cubic cesium hafnium fluoride (Cs2HfF6) (Fm-3m) by SevenNet-0 (machine-learned potential) (remark: without LO-TO splitting) → highest optical phonon frequency at Γ 570 cm⁻¹
tetragonal Ti7Bi intermetallic (I4/mmm) by MACE-MPA-0 (machine-learned potential) (remark: without LO-TO splitting) → highest optical phonon frequency at Γ 217 cm⁻¹
Cs2SiF6 (Fm-3m) by PBEsol (remark: without LO-TO splitting) → highest optical phonon frequency at Γ 710 cm⁻¹ [measured: highest zone-centre phonon 723 cm⁻¹ (powder, infrared absorption in Nujol mull)]
Zn2Pd3Pt3 (Pmmm) by PBEsol (remark: without LO-TO splitting) → highest optical phonon frequency at Γ 214 cm⁻¹
C6H6N2O2Te (P-1), at 1.5 GPa by r2SCAN+D3(BJ) (remark: without LO-TO splitting) → highest optical phonon frequency at Γ 3466 cm⁻¹
Cs2UO4 (I4/mmm), +2.25% biaxial strain in the (001) plane by PBEsol (remark: without LO-TO splitting) → highest optical phonon frequency at Γ 684 cm⁻¹
CoCuP (F-43m) by PET-OMat-S (machine-learned potential) (remark: without LO-TO splitting) → highest optical phonon frequency at Γ 343 cm⁻¹
orthorhombic titanium platinum boride (Ti3PtB4) (Pmmm) by PET-OMat-S (machine-learned potential) (remark: without LO-TO splitting) → highest optical phonon frequency at Γ 843 cm⁻¹
VPdCoNi (Pmmm) by PBEsol (remark: without LO-TO splitting) → highest optical phonon frequency at Γ 262 cm⁻¹
rhombohedral WAu4 intermetallic (R-3m) by PET-OMat-S (machine-learned potential) (remark: without LO-TO splitting) → highest optical phonon frequency at Γ 163 cm⁻¹
TbYIn2Al4 (P4/mmm) by r²SCAN (remark: without LO-TO splitting) → highest optical phonon frequency at Γ 270 cm⁻¹
cubic Ta3Hg intermetallic (Pm-3n) by PBEsol (remark: without LO-TO splitting) → highest optical phonon frequency at Γ 206 cm⁻¹
rhombohedral ordered CuS0.5Te0.5 (R3m) by SevenNet-l3i5 (machine-learned potential) (remark: without LO-TO splitting) → highest optical phonon frequency at Γ 314 cm⁻¹
cubic TaCoNiAl intermetallic (F-43m) by HSE12s (remark: without LO-TO splitting) → highest optical phonon frequency at Γ 311 cm⁻¹
tetragonal In2BAl2P5 (I-4m2) by PBEsol (remark: without LO-TO splitting) → highest optical phonon frequency at Γ 596 cm⁻¹
rhombohedral potassium rhodium bromide (KRhBr6) (R-3) by PBEsol (remark: without LO-TO splitting) → highest optical phonon frequency at Γ 239 cm⁻¹
trigonal Nb6C5S (P-31m) by SevenNet-0 (machine-learned potential) (remark: without LO-TO splitting) → highest optical phonon frequency at Γ 630 cm⁻¹
tetragonal Ir4Zn5 intermetallic (I4/mmm) by PET-OMat-S (machine-learned potential) (remark: without LO-TO splitting) → highest optical phonon frequency at Γ 232 cm⁻¹
tetragonal Co5NiCu intermetallic (I4mm) by SevenNet-0 (machine-learned potential) (remark: without LO-TO splitting) → highest optical phonon frequency at Γ 260 cm⁻¹
tetragonal Mn7Fe intermetallic (I4/mmm) by SevenNet-0 (machine-learned potential) (remark: without LO-TO splitting) → highest optical phonon frequency at Γ 272 cm⁻¹
hexagonal AgHF2 (P63/mmc) by Hartree-Fock (remark: without LO-TO splitting) → highest optical phonon frequency at Γ 1648 cm⁻¹
monoclinic zirconium osmium silicide (Zr2OsSi2) (C2/m) by MACE-MPA-0 (machine-learned potential) (remark: without LO-TO splitting) → highest optical phonon frequency at Γ 437 cm⁻¹
CuAu-type InCuS2 by PET-OMat-S (machine-learned potential) (remark: without LO-TO splitting) → highest optical phonon frequency at Γ 289 cm⁻¹ [measured: InCuS2 (I-42d): highest zone-centre phonon 328 cm⁻¹ (infrared spectroscopy)]
monoclinic ordered La4BiTe2Se0.5S0.5 (C2/m) by PBEsol (remark: without LO-TO splitting) → highest optical phonon frequency at Γ 219 cm⁻¹
monoclinic ruthenium nickel germanide (Ru4NiGe5) (C2/m) by SevenNet-l3i5 (machine-learned potential) (remark: without LO-TO splitting) → highest optical phonon frequency at Γ 217 cm⁻¹
tetragonal Li8Pb intermetallic (I4/mmm) by PBEsol (remark: without LO-TO splitting) → highest optical phonon frequency at Γ 327 cm⁻¹
trigonal Nb3WC2N2 (P3m1) by PBEsol (remark: without LO-TO splitting) → highest optical phonon frequency at Γ 725 cm⁻¹
rhombohedral Mg2CdS2Se (R3m) by PBEsol (remark: without LO-TO splitting) → highest optical phonon frequency at Γ 337 cm⁻¹
tetragonal nickel silver tin antimonide (Ni4AgSn2Sb) (I4/mmm) by PBEsol (remark: without LO-TO splitting) → highest optical phonon frequency at Γ 219 cm⁻¹
VSn3S6Se2 (C2) by SevenNet-l3i5 (machine-learned potential) (remark: without LO-TO splitting) → highest optical phonon frequency at Γ 289 cm⁻¹
monoclinic zinc lead tin sulfide (ZnPb2SnS4) (C2/m) by r²SCAN (remark: doubtful: it relaxed to a cell whose proportions differ from the given one's by over 8%; without LO-TO splitting) → highest optical phonon frequency at Γ 384 cm⁻¹
Ta3SiC (Cmcm) by HSE06 (remark: without LO-TO splitting) → highest optical phonon frequency at Γ 763 cm⁻¹